Calculated properties

rigid-ion Morse (force field) run on BaSr2Ti3O9 (P-3m1), [11-20] axis strained uniaxially by +1.6% finished: volume = 12 Å³/atom
LDA run on rhombohedral Bi2Te3 (R-3m), +0.8% uniaxial strain along [0001] finished: volume = 33 Å³/atom; vs lab value: unstrained Bi2Te3 (R-3m): volume 33.95 Å³/atom (diffraction)
MS-B86bl run on BaHSeI (P63mc) finished: volume = 38 Å³/atom
rev-vdW-DF2 run on Ga3AlSe3S (P3m1), ε_biax = +1.5% in the (0001) plane finished: volume = 25 Å³/atom
PET-OMAD-S (machine-learned potential) run on YIrGe2 (Cmcm), at a pressure of 9 GPa finished: volume = 18 Å³/atom
LDA run on ScZr2Au3Al3 (Amm2) finished: volume = 18 Å³/atom
r²SCAN+SOC run on NiAs-type niobium monosulfide, [11-20] axis strained uniaxially by -2.25% finished: volume = 15 Å³/atom; vs lab value: unstrained NbS (P63/mmc): volume 15.42 Å³/atom (diffraction)
SevenNet-0 (machine-learned potential) run on Zr3N (P6322) finished: volume = 18 Å³/atom
r²SCAN run on Ga4AlInN6 (Cmmm), [001] axis strained uniaxially by +0.8% finished: volume = 10 Å³/atom
GGA-PBEsol run on NaCl-type neptunium arsenide finished: volume = 23 Å³/atom; vs lab value: volume 24.67 Å³/atom (diffraction)
LDA run on Ti5Mo (P-3m1) finished: volume = 15 Å³/atom
r²SCAN run on Ga4Al3PAs6 (R3m) finished: volume = 22 Å³/atom